[MACE-MPA-0 (machine-learned potential)] AlB2-type VB2 (P6/mmm), +3% [0001] uniaxial strain, lateral dimensions fixed (remark: without LO-TO splitting): highest-frequency Γ mode without LO–TO splitting = 888 1/cm
[optPBE-vdW] rocksalt ZrN, +6.75% shear deformation between [001] and [110] (remark: without LO-TO splitting): highest-frequency Γ mode without LO–TO splitting = 479 1/cm
[MEAM (force field)] TiNi2 (Cmcm), under uniaxial strain of +1% in the [010] direction (remark: doubtful: it relaxed to a cell whose proportions differ from the given one's by over 8%; without LO-TO splitting): highest-frequency Γ mode without LO–TO splitting = 302 1/cm
[PET-OMAD-S (machine-learned potential)] ScTaO4 (I-4m2) (remark: without LO-TO splitting): highest-frequency Γ mode without LO–TO splitting = 667 1/cm
[PET-OMat-S (machine-learned potential)] ordered Sr0.25Ca0.75S (P4/mmm), under uniaxial strain of +0.75% in the [110] direction (remark: without LO-TO splitting): highest-frequency Γ mode without LO–TO splitting = 281 1/cm
[DFT-HSE06] Ru2CuAl3 (Cmmm) (remark: without LO-TO splitting): highest-frequency Γ mode without LO–TO splitting = 391 1/cm
[DFT-r2SCAN] YSi (Cmcm), using the LuSi cell parameters (remark: without LO-TO splitting): highest-frequency Γ mode without LO–TO splitting = 391 1/cm
[DFT-PBEsol] AgCu2PS4 (Pmn21), (001) plane strained biaxially by +0.8% (remark: without LO-TO splitting): highest-frequency Γ mode without LO–TO splitting = 487 1/cm
[WC] CsLiZnTe2 (I-4m2) (remark: without LO-TO splitting): highest-frequency Γ mode without LO–TO splitting = 338 1/cm
[DFT-r2SCAN] MgV2S6 (C2/m), (001) plane strained biaxially by +1.5% (remark: without LO-TO splitting): highest-frequency Γ mode without LO–TO splitting = 539 1/cm
[DFT-PBEsol] eta-AuSn4 (Ccce), -0.8% biaxial strain in the (001) plane (remark: without LO-TO splitting): highest-frequency Γ mode without LO–TO splitting = 143 1/cm
[CHGNet 0.3.0 (machine-learned potential)] L12 TiPd3 (Pm-3m), +3% uniaxial strain along [111] (remark: without LO-TO splitting): highest-frequency Γ mode without LO–TO splitting = 163 1/cm
[DFT-PBEsol] HfTiGe2O8 (Cm) (remark: without LO-TO splitting): highest-frequency Γ mode without LO–TO splitting = 815 1/cm
[r²SCAN+D3(BJ)] ordered MgSe0.2Te0.8 (I-4m2) (remark: without LO-TO splitting): highest-frequency Γ mode without LO–TO splitting = 299 1/cm
[MACE-MPA-0 (machine-learned potential)] Ca4Pt2FeNiN2 (I4/mmm), (001) plane strained biaxially by -1.6% (remark: without LO-TO splitting): highest-frequency Γ mode without LO–TO splitting = 741 1/cm
[DFT-r2SCAN] KLi4NBr2 (R-3m) (remark: without LO-TO splitting): highest-frequency Γ mode without LO–TO splitting = 687 1/cm
[DFT-HSE06] Au2B (Pnnm) (remark: without LO-TO splitting): highest-frequency Γ mode without LO–TO splitting = 533 1/cm
[DFT-HSE06] hexagonal ZrO (remark: without LO-TO splitting): highest-frequency Γ mode without LO–TO splitting = 536 1/cm
[DFT-r2SCAN] RhIn2 (P4/mmm), using the CoIn2 cell parameters (remark: without LO-TO splitting): highest-frequency Γ mode without LO–TO splitting = 262 1/cm
[HSE03] MgLaIrGe2 (I-4m2) (remark: without LO-TO splitting): highest-frequency Γ mode without LO–TO splitting = 314 1/cm
[r²SCAN+D3(BJ)] Cu2TeF6 (R-3) (remark: without LO-TO splitting): highest-frequency Γ mode without LO–TO splitting = 422 1/cm
[PET-OMat-S+D3(BJ) (machine-learned potential)] NS (P21/c), at 1.5 GPa (remark: without LO-TO splitting): highest-frequency Γ mode without LO–TO splitting = 969 1/cm
[DFT-HSE06] Ir5Rh3 (P4/mmm) (remark: without LO-TO splitting): highest-frequency Γ mode without LO–TO splitting = 228 1/cm
[DFT-HSE06] Nb3C2 (P4/mbm) (remark: without LO-TO splitting): highest-frequency Γ mode without LO–TO splitting = 559 1/cm
[DFT-HSE06] ordered Cd0.25Hg0.25Zn0.5S (R3m), under uniaxial strain of -1.5% in the [11-20] direction (remark: without LO-TO splitting): highest-frequency Γ mode without LO–TO splitting = 333 1/cm
[DFT-r2SCAN] Co2NiAl (P4/mmm) (remark: without LO-TO splitting): highest-frequency Γ mode without LO–TO splitting = 354 1/cm
[DFT-PBEsol] Lu2O2Te (P-3m1) (remark: without LO-TO splitting): highest-frequency Γ mode without LO–TO splitting = 465 1/cm
[SG4] BeZnS2 (I-42d) (remark: without LO-TO splitting): highest-frequency Γ mode without LO–TO splitting = 576 1/cm
[DFT-r2SCAN] GaTaO4 (I41md) (remark: without LO-TO splitting): highest-frequency Γ mode without LO–TO splitting = 869 1/cm
[HISS] Y2AsN (P4/mmm) (remark: without LO-TO splitting): highest-frequency Γ mode without LO–TO splitting = 295 1/cm
[EAM (force field)] CoAg2Cu (P4/mmm) (remark: without LO-TO splitting): highest-frequency Γ mode without LO–TO splitting = 225 1/cm
[DFT-PBEsol] zinc-blende ZnSe (F-43m), +3.38% shear strain between [110] and [001] (remark: without LO-TO splitting): highest-frequency Γ mode without LO–TO splitting = 212 1/cm [measured: unstrained ZnSe (zincblende, F-43m): highest zone-centre phonon = 207 cm⁻¹ (Raman scattering)]